Computed values

We ran r2SCAN+rVV10 on vulcanite CuTe (Pmmn) and found that its total magnetic moment per atom is 0.00 μ_B/atom. When monoclinic Ge3Cl4F4 (C2) is calculated with r2SCAN+rVV10, the mass density is 3.04 g/cm³, the decomposition energy (negative if stable) is 33 meV per atom and the E_coh is 3.61 eV/atom. We ran DFT-HSE06 on TlAgSe (Pnma) and found that its formation energy is -0.31 eV/atom. Measurements on TlAgSe (Pnma) find a formation enthalpy of -74.3 kJ/mol (298 K, EMF). When monoclinic potassium molybdenum oxide KMo3O9 (Cm) is calculated with r2SCAN+rVV10, the total magnetic moment per atom is 0.00 μ_B/atom. We ran r2SCAN+rVV10 on GaAsO4 (P21/c) and found that its total magnetic moment per atom is 0.00 μ_B/atom. We ran r2SCAN+rVV10 on tetragonal sodium fluoroborate (NaBF4) (I41/amd) and found that its calculated Eg is 9.28 eV. We ran r2SCAN+rVV10 on orthorhombic lithium thiocyanate (LiSCN) (Pmmn) and found that its mass density is 1.83 g/cm³, its decomposition energy (negative if stable) is 168 meV per atom and its E_coh is 4.71 eV/atom. When SnSe2 (Pmc21) (temperature: 300, bands: hse06, carriers: electrons, doping: 19) is calculated with AMSET (r2SCAN's bands fitted to HSE06's, with spin-orbit coupling), the relative contribution of polar optical phonons to electron scattering in the pure crystal at room temperature is 98 %, the Fröhlich scattering rate for electrons in the pristine material at room temperature is 59.9 per ps, the n-type electrical conductivity from AMSET at a carrier density of 10¹⁹ cm⁻³ and T = 300 K is 446 S/cm and the AMSET-predicted Seebeck coefficient α at room temperature for 10¹⁹ cm⁻³ electron doping is -111 uV/K.